Calculated properties

When BaRuO3 (3C cubic perovskite, Pm-3m) at ambient pressure is measured, the saturation moment per atom is 0.16 μB. We ran DFT (PBEsol) on cubic perovskite barium ruthenate (at 12 GPa) and found that its net magnetic moment μ is 0.20 μ_B/atom.
When Al2Co4GaMn (space group Pmmm) is calculated with r2SCAN meta-GGA (remark: doubtful), the net magnetic moment μ is 0.60 μ_B/atom.
When AgMn2SbTe4 (space group I-42m) (on the lattice of AgCu2SbTe4) is calculated with HSE06 hybrid DFT, the net magnetic moment μ is 1.25 μ_B/atom.
When LuCu6N8 (space group Fm-3m) is calculated with DFT (PBEsol), the net magnetic moment μ is 0.12 μ_B/atom.
When molybdenum dioxide (space group Fm-3m) is calculated with r2SCAN meta-GGA, the net magnetic moment μ is 0.67 μ_B/atom.
We ran DFT-LDA on Co3InSc2 (space group P6_3/mmc) and found that its net magnetic moment μ is 0.41 μ_B/atom.
When Co3Fe2Mn (space group C2/m) is calculated with r2SCAN meta-GGA, the net magnetic moment μ is 2.38 μ_B/atom.
When Al2CCe2Ru2 (space group C2/m) (-0.5% uniaxial strain along [100]) is calculated with HSEsol, the net magnetic moment μ is 0.29 μ_B/atom.